Computed values

AFQMC on the volume (against r2SCAN) run on GaAlO3 in No. 155 finished: AFQMC volume correction = 0.6 %
DFT-r2SCAN run on LaCo12B6 in No. 166 finished: average volume per atom = 10 A^3/atom
HSE06+D3 run on ZnAsO2F in No. 1 finished: computed lowest direct bandgap = 4.84 eV, calculated density = 4.43 g/cm3, decomposition energy ΔE_d (compound minus competing phases) = 55 meV atom⁻¹
DFT-r2SCAN run on FeAlO2(OH)2 in No. 6 finished: maximum atomic magnetic moment μ_max = 3.83 μ_B, J_s = 0.00 T, min(E_non-FM) − E_FM = -42 meV per magnetic atom
DFT-PBE run on CsHg2Br5 in No. 11 finished: average volume per atom = 40 A^3/atom [measured: volume = 35.19 Å³/atom (diffraction)]
r2SCAN+U run on Cr3V16O18F2 in No. 2 finished: average volume per atom = 11 A^3/atom
DFT-HSE06 run on NaAg(OH)2 in No. 12 finished: magnetic moment = 0.0 μB per atom
DFT-PBEsol run on WFe4NiAl4 in No. 129 finished: computed bandgap = 0.0 eV
DFT-r2SCAN run on Ag2BaGeSe4 in No. 23 finished: formation energy per atom = -0.9 eV/atom
DFT-r2SCAN run on Co5Ni4Be11 in No. 123 finished: formation energy per atom = -0.3 eV/atom
r2SCAN+U run on KNiFeF6 in No. 47 finished: formation energy per atom = -2.6 eV/atom
DFT-r2SCAN run on RbNbB2O6 in No. 31 finished: calculated density = 3.49 g/cm3, decomposition energy ΔE_d (compound minus competing phases) = -13 meV atom⁻¹, cohesive energy (E_coh) = 6.36 eV/atom
r2SCAN+U run on VReCl6 in Pnnm finished: magnetic moment = 0.8 μB per atom
DD-r2SCANH with spin-orbit coupling run on Lu2TeO6 in No. 150 finished: computed bandgap = 6.4 eV
DFT-r2SCAN run on alpha′-NaV2O5 finished: formation energy per atom = -2.6 eV/atom
DD-r2SCANH with spin-orbit coupling run on Cs2Ag2ZrTe4 in C222 finished: DD-r²SCANH direct–fundamental gap difference E_g,dir − E_g = 0.35 eV
DFT-HSE06 run on LiHfIrPb in No. 216 finished: computed bandgap = 1.5 eV
DFT-HSE06 run on trigonal NaBaPO4 finished: computed lowest direct bandgap = 6.50 eV, calculated density = 4.09 g/cm3, decomposition energy ΔE_d (compound minus competing phases) = 47 meV atom⁻¹ [measured: NaBaPO4 (phase not stated): density = 4.27 g/cm³ (Eu-doped)]
DFT-HSE06 run on BaSrHg2O4 in No. 166 finished: formation energy per atom = -1.7 eV/atom
r2SCAN+U run on Fe2B3O7(OH) in Fmm2 finished: magnetic moment = 0.0 μB per atom
DFT-r2SCAN run on Li9Pd2 in C2/m finished: formation energy per atom = -0.2 eV/atom
DFT-r2SCAN run on EuRh2Ge2 in No. 139 finished: average volume per atom = 18 A^3/atom
DFT-r2SCAN run on CsCl-type LiHg finished: formation energy per atom = -0.4 eV/atom [measured: formation enthalpy = -88 kJ/mol, or -0.456 eV/atom]
DFT-r2SCAN run on YMgPt4B4 in No. 5 finished: calculated density = 11.08 g/cm3, cohesive energy (E_coh) = 5.95 eV/atom, density of states at the Fermi level = 0.31 per eV per atom
r2SCAN+U run on Cr2F9 in No. 1 finished: formation energy per atom = -2.4 eV/atom
r2SCAN+rVV10 run on RbC6F in No. 164 finished: computed bandgap = 0.0 eV
DFT-r2SCAN run on NaLiMnO2 in No. 115 finished: magnetic moment = 0.0 μB per atom
DFT-r2SCAN run on Ca3AgRuO6 in C2 finished: magnetic moment = 0.0 μB per atom
DFT-r2SCAN run on Li2PbTiO4 in I-42m finished: average volume per atom = 12 A^3/atom
DFT-PBE run on Li4GeO4 in No. 63 finished: magnetic moment = 0.0 μB per atom
r2SCAN+U run on FeV2SbO8 in No. 65 finished: formation energy per atom = -2.1 eV/atom
DFT-PBEsol run on Re7B3 in P63mc finished: average volume per atom = 12 A^3/atom